DFT results

Al₂As₄BGa (space group No. 160) was studied in PET-OMat-S (machine-learned potential), where its lowest zone-center optical phonon frequency (negative if imaginary) equals 55.03 1/cm.
Within DFT (r2SCAN), scheelite-type GeO₄Zr (+1.6% biaxial strain in the (100) plane, other dimensions held) (remark: without LO-TO splitting) is found to have a highest phonon wavenumber at q = 0 (without LO–TO splitting) of 767 1/cm. As measured, unstrained GeO4Zr (I41/a) has a highest zone-centre phonon of 802 cm⁻¹ (powder, Raman spectroscopy).
S₂SnTe₂Ti (space group No. 156) was studied in rVV10, where its bulk modulus K equals 34 GPa.
Within hybrid DFT (HSE06), Li₂MgSSe₃Sn (space group No. 1) is found to have a computed band-gap energy of 2.99 eV.
CoInIrSc (space group No. 119) was studied in r2SCAN+rVV10, where its mean atomic volume equals 15.6 Å^3/atom.
CoFeSi₄ (space group No. 97) was studied in DFT (r2SCAN), where its mean atomic volume equals 11.9 Å^3/atom.
Al₄As₃In₂N₃ (space group No. 156) was studied in r2SCAN+rVV10+SOC, where its mean atomic volume equals 17.6 Å^3/atom.
arsenopyrite-type AsFeTe (-3% uniaxial strain along [010], other dimensions held) was studied in DFT (PBEsol), where its lowest zone-center optical phonon frequency (negative if imaginary) equals 101.2 1/cm.
BaBiO₆Pt (space group No. 149) (-1% uniaxial strain along [11-20]) was studied in DFT (r2SCAN), where its DOS near EF (about ±0.2 eV) equals 0.872 states/eV per atom, its strain energy equals 0.448 meV atom⁻¹ and its uniaxial stress (tension positive) equals -0.853 GPa.
Within DFT (r2SCAN), AcN₄VZn₂ (space group No. 121) (-2% uniaxial strain along [001]) is found to have a static dielectric constant ε0 of 21.3.
Co₂PtTi₃ (space group No. 123) was studied in PBEsol+SOC, where its total magnetic moment per atom equals 0.16 Bohr magnetons per atom.
Within HSE12+SOC, Ba3MgN (space group Pm-3m) is found to have a mean atomic volume of 36.5 Å^3/atom.
BaMg₂Sb₄Sr₃ (space group No. 8) was studied in DFT (PBEsol), where its mean atomic volume equals 34.3 Å^3/atom.
PdTi₂W (space group No. 123) was studied in DFT (PBEsol), where its bulk modulus K equals 189 GPa.
Within hybrid DFT (HSE06), AlMo₄Ru₃ (space group No. 123) is found to have a formation energy of 0.01 eV/atom.
Al₂BaO₄ (space group No. 182) (-1.5% uniaxial strain along [1-100]) was studied in DFT (PBEsol) (remark: without LO-TO splitting), where its highest phonon wavenumber at q = 0 (without LO–TO splitting) equals 954 1/cm.